Computed values

HSE06 hybrid DFT gives orthorhombic NaAuO (Cmme, #67) (in the InAuO lattice) a calculated minimum vertical band gap of 2.895 eV.

DFT (PBE) gives cubic Na3SbSe4 (I-43m) (remark: doubtful) a static ε_r of 17.0.

DFT (PBEsol) predicts that Hf2GeSiO8 (I-4) has a density of 8.184 g cm⁻³, a mean nearest-neighbour (NN) spacing of 1.786 Å and a lattice parameter along the a axis of 4.779 Å.

DFT (PBE) predicts that monoclinic disodium carbonate (+1% (010) biaxial strain) has a strain energy per atom of 0.349 meV per atom and a ⟨σ_∥⟩ (tension positive) of 0.738 GPa.

r2SCAN meta-GGA gives monoclinic Mg3Zn3SSe5 (Cm, #8) a V/N of 23.8 A^3/atom.

revTPSS gives In5PAs2Sb2 (R3m) (remark: doubtful) an electronic density of states near the Fermi level (within about 0.2 eV) of 0.029 states/eV per atom.

GW (G₀W₀@PBE) gives trigonal Ga3P2As (P3m1, #156) (remark: doubtful: the step to a band edge, which was taken from another method's bands, may not hold here) a calculated E_g of 1.80 eV.

PET-MAD-S 1.6 (machine-learned potential) predicts that tetragonal Ga2AlSbAs2 (I-4m2, #119) has a bulk modulus B_0 of 62 GPa.

rev-vdW-DF2 gives NiCl2 (P-3m1) a lattice parameter along the a axis of 3.453 Å, a unit-cell parameter c of 5.633 Å, a density of 3.701 g cm⁻³ and a mean nearest-neighbour (NN) spacing of 2.385 Å. Measurements on NiCl2 (hexagonal, R-3m) find a density of 3.55 g/cm³ (298 K).

r2SCAN meta-GGA gives orthorhombic IrCuAl4 (Cmmm, #65) an electronic density of states near the Fermi level (within about 0.2 eV) of 0.336 states/eV per atom.

MACE-MPA-0 (machine-learned potential) gives Cu2ZnSnSe4 (I-42m) (remark: without LO-TO splitting) a highest optical phonon frequency at Γ of 211 cm^-1. In experiments on Cu2ZnSnSe4 (I-4), the highest zone-centre phonon is 236 cm⁻¹ (powder, Raman).

DFT (PBEsol) gives cubic Co2PdGe (Fm-3m, #225) (in the Co2NiGe lattice) a net spin moment of 0.47 μ_B/atom.

DFT (PBE) predicts that trigonal GeSi5 (P3m1, #156) (P = 3 GPa) has a volume change of -3.254 %.

vdW-DF-cx predicts that cubic zirconium(IV) selenide (Fm-3m, #225) (remark: without LO-TO splitting) has a highest optical phonon frequency at Γ of 165 cm^-1.

WC+SOC predicts that FeB-type YPt (under uniaxial strain of +2.4% in the [001] direction) has an electronic density of states near the Fermi level (within about 0.2 eV) of 0.616 states/eV per atom.

DFT (PBEsol) predicts that rhombohedral gallium iron oxide (R32, #155) (P = 4 GPa) has a largest atomic spin magnetic moment of 3.376 Bohr magnetons. Experimentally, FeGaO3 (Pna21) at ambient pressure has an ordered moment of 3.9 μB (for Fe, Fe1 site).

DFT (PBEsol) gives IrSi (F-43m) (at 12 GPa) (remark: without LO-TO splitting) a highest optical phonon frequency at Γ of 463 cm^-1.

r2SCAN meta-GGA gives tetragonal NaTmO2 (I4_1/amd, #141) (+3% (001) biaxial strain) a largest atomic spin magnetic moment of 1.894 Bohr magnetons.

PBE+U gives orthorhombic GeHfO4 (Cmmm, #65) a m_e* of 0.34 m_e.

rev-vdW-DF2 gives Pt3In2 (P63/mmc) (remark: doubtful) an electronic density of states near the Fermi level (within about 0.4 eV) of 0.207 states/eV per atom.

DFT (PBE) predicts that monoclinic GeSiN2O (P2_1, #4) (-1.5% (100) biaxial strain) has a lattice parameter along the a axis of 5.438 Å, a b-axis length of 4.951 Å, a unit-cell parameter c of 5.348 Å, a density of 3.723 g cm⁻³, a mean nearest-neighbour (NN) spacing of 1.702 Å and a distance from silicon to the closest atom in its first coordination shell of 1.639 Å.

MACE-MPA-0 (machine-learned potential) gives Mn3GeC (Pm-3m) a formation energy from the elements of -0.14 eV/atom.

MACE-MPA-0 (machine-learned potential) predicts that CoPtAl5 (Cm) has a V/N of 14.5 A^3/atom.

DFT (PBE) gives a freestanding sheet of GaAsP2 (uniaxially strained by +1.5% along a shortest lattice vector, transverse dimensions unchanged) a mean nearest-neighbour (NN) spacing of 2.349 Å, a distance between the outermost atomic planes of 5.202 Å, a distance from phosphorus to the closest atom in its first coordination shell of 2.307 Å and a maximum first-shell bond length around phosphorus of 2.451 Å.

DFT-LDA gives monoclinic ZrSi2O6 (C2, #5) (under uniaxial strain of +2.4% in the [010] direction) a calculated minimum vertical band gap of 5.206 eV.

DFT (PBE) predicts that TaNb3W4Mo4 (Cm) (+1.5% uniaxial strain along [100]) has a V/N of 16.7 A^3/atom.

DFT-LDA predicts that monoclinic ordered Zr0.5Ti0.5Se2 (P2/m, #10) (+1.5% (100) biaxial strain) (remark: doubtful) has an electronic density of states near the Fermi level (within about 0.2 eV) of 0.211 states/eV per atom.

PBE+D3(BJ) gives GaB3N2P2 (Cm) (+2% biaxial strain in the (001) plane) a lattice parameter along the a axis of 12.28 Å, a b-axis length of 2.944 Å, a unit-cell parameter c of 10.01 Å, a density of 3.532 g cm⁻³, a mean nearest-neighbour (NN) spacing of 1.684 Å and a distance from boron to the closest atom in its first coordination shell of 1.406 Å.

DFT (PBE) predicts that WMoTe4 (Pm) (+1% biaxial strain in the (001) plane) has an electronic density of states near the Fermi level (within about 0.4 eV) of 0.335 states/eV per atom.

DFT (PBE) predicts that α-titanium has an electronic density of states near the Fermi level (within about 0.2 eV) of 1.083 states/eV per atom.

MACE-MPA-0 (machine-learned potential) predicts that cubic CaTaFe4 (F-43m, #216) (+2% (001) biaxial strain) has a strain energy per atom of 5.341 meV per atom and a ⟨σ_∥⟩ (tension positive) of 2.824 GPa.

DFT (PBE) gives rhombohedral TiFeO3 (R3m, #160) a net spin moment of 0.00 μ_B/atom.